lonsdaleite Si was studied in rSCAN, where its volume per atom equals 20.1 Å³ per atom. Experiment gives Si (Fd-3m) a volume of 20.02 Å³/atom (298 K, diffraction). Within SevenNet-l3i5 (machine-learned potential), ZnHfO3 (space group No. 8) is found to have a lowest zone-centre optic mode frequency (negative when imaginary) of 59.13 cm^-1. ordered In0.5Ga0.5Se (space group No. 160) was studied in r2SCAN+D3(BJ), where its volume per atom equals 26.8 Å³ per atom. Within GFN1-xTB (tight binding), CuPt-ordered GaAlAs2 (space group R3m) is found to have a volume per atom of 24.4 Å³ per atom.